Calculated properties

formula & space group & system & functional & remark & result & experimental value \\
\hline
L21 AlRu2Nb & - & substitutional vanadium impurity at the niobium site, 1 in 8 & r2SCAN+rVV10 & - & energy of substitution 0.20 eV & - \\
KBaHgSb & F-43m & - & N12-SX & - & theoretical band gap 1.26 eV & - \\
triclinic Ag2Mg13 & P-1 & point defect Au_Ag, 1 in 6 & hybrid DFT (HSE06) & - & energy of substitution -0.91 eV & - \\
(001)-oriented triclinic RhCa3Sr surface & P-1 & 7.0 Å film & DFT (r2SCAN) & - & average nearest-neighbour interatomic distance 2.711 angstrom; z_max − z_min of the slab's atomic positions 6.719 angstrom; min. internuclear distance 2.620 angstrom & - \\
trigonal SnPb2SeTe2 & P3m1 & - & DFT (PBEsol) & - & volume 30.9 Å³ per atom & - \\
(010)-oriented monoclinic Zn3CdS3Te surface & Cm & 5.9 Å film & HSE12s & - & theoretical band gap 3.10 eV & - \\
(010)-oriented monoclinic ZrTl2Se3 surface & P21/m & 8.0 Å film & r2SCAN+rVV10 & - & theoretical lowest direct bandgap 2.213 eV & - \\
ilmenite zinc tin trioxide & - & point defect Ge_Zn, 1 in 8 & hybrid DFT (HSE06) & - & theoretical largest Eg near the Fermi energy 1.877 eV; theoretical gap between the highest occupied and lowest unoccupied levels 1.789 eV & undoped ZnSnO3 (R-3): band gap 3.7 eV (powder, optical absorption) \\
(11-20)-oriented rhombohedral In5N3As2 surface & R-3m & 6.9 Å film & DFT (r2SCAN) & - & γ_surf 0.54 J m-2 & - \\
La4Sn2O & I4/mmm & (100) surface, 7.2 Å film & hybrid DFT (HSE06) & - & WF 2.91 eV & - \\
Pt3Ni4 & R3m & - & MEAM (force field) & - & isotropic shear modulus μ (Hill approximation) 75.85 GPa; modulus of elasticity (Hill average) 204.8 GPa; c11 365.6 GPa; c12 184.0 GPa; c13 164.8 GPa; c33 300.4 GPa & - \\
monoclinic Ga3In2PAs4 & Cm & point defect Sn_In (next to 3 As and 1 P), 1 in 6 & hybrid DFT (HSE06) & - & theoretical largest Eg near the Fermi energy 0.751 eV; theoretical gap between the highest occupied and lowest unoccupied levels 0.000 eV & - \\
Y4InS3 & I4/mmm & - & r2SCAN+D3(BJ) & - & volume 23.1 Å³ per atom & - \\
VIrRh2 & P4/mmm & - & DFT (PBEsol) & - & D(E) averaged from about 0.4 eV below to about 0.4 eV above EF 0.693 states/eV per atom & - \\
Rh3Pt & P63/mmc & (0001) surface, 6.6 Å film & rev-vdW-DF2 & - & WF 5.70 eV & - \\
Mg2ZnO3 & P4/nmm & (100) surface, 9.0 Å film & MS1 & - & valence band maximum below the vacuum level 4.52 eV & - \\
trigonal dititanium carbide (Ti2C) & P-3m1 & - & DFT (PBEsol) & - & volume 12.9 Å³ per atom & - \\
Bi2Pd & Pa-3 & neutral Pd-on-Bi antisite, 24-atom cell & DFT (PBEsol) & - & D(E) averaged from about 0.4 eV below to about 0.4 eV above EF 0.506 states/eV per atom & - \\
(101)-oriented tetragonal Sn4Cu surface & P4/nbm & 8.6 Å film & DFT (PBEsol) & - & γ_surf 0.54 J m-2 & - \\
tetragonal V2Ti2HfN5 & I4/mmm & - & hybrid DFT (HSE06) & doubtful: it includes the strain energy of another functional's geometry & formation energy per atom -1.46 eV/atom & - \\
monoclinic InTi4N & P21/m & point defect Cd_In, 1 in 4 & HISS & - & D(E) averaged from about 0.4 eV below to about 0.4 eV above EF 0.485 states/eV per atom & - \\
lizardite (Mg3H4Si2O9) & P31m & 2D form, 2 layers & HSE12 & - & theoretical band gap 1.26 eV & - \\
monoclinic Cu2Pd8Fe & C2/m & - & r2SCAN+rVV10 & - & theoretical band gap 0.00 eV & - \\
(10-10)-oriented hexagonal Zn3CuAu2Sc3 surface & P-62m & 6.1 Å film & DFT (r2SCAN) & - & D(E) averaged from about 0.2 eV below to about 0.2 eV above EF 0.852 states/eV per atom & - \\
tetragonal Ni9ScGe2 & P4/mmm & point defect Sn_Ge, 1 in 8 & optPBE-vdW & doubtful: it includes the strain energy of another functional's geometry & energy of substitution 0.48 eV & - \\
CsSrBi & P4/nmm & - & DFT (PBEsol) & - & c33 24.63 GPa; c44 4.84 GPa; Voigt-Reuss-Hill Poisson ratio ν_VRH 0.287; speed of sound (longitudinal, polycrystalline) 2.240 km/s; transverse acoustic velocity vT in polycrystalline form 1.225 km/s; elastic Debye temperature θD 111.6 K & - \\
triclinic Ga2Zn2AuMg11 & P1 & middle pair & DFT (r2SCAN) & doubtful: the cell, or its vacuum, may be too small for this result & defect pairing energy (negative when pairing is favourable) -0.198 eV & - \\
(100)-oriented tetragonal Sn2Ru surface & I4/mcm & 12.7 Å film & hybrid DFT (HSE06) & - & WF 4.31 eV & - \\
(001)-oriented monoclinic In2Nb5 surface & C2/m & 14.7 Å film & MACE-MPA-0 (machine-learned potential) & - & γ_surf 1.61 J m-2 & - \\
CdHg4Te5 & Imm2 & (100) surface, 4.6 Å film & DFT (r2SCAN) & - & EA 3.59 eV & - \\
(10-10)-oriented hexagonal Rh3La2Ge surface & P63/mmc & 14.6 Å film & HISS & - & D(E) averaged from about 0.2 eV below to about 0.2 eV above EF 0.455 states/eV per atom & - \\
(101)-oriented tetragonal YMg5 surface & P4/mmm & 13.3 Å film & DFT-LDA & - & WF 3.73 eV & - \\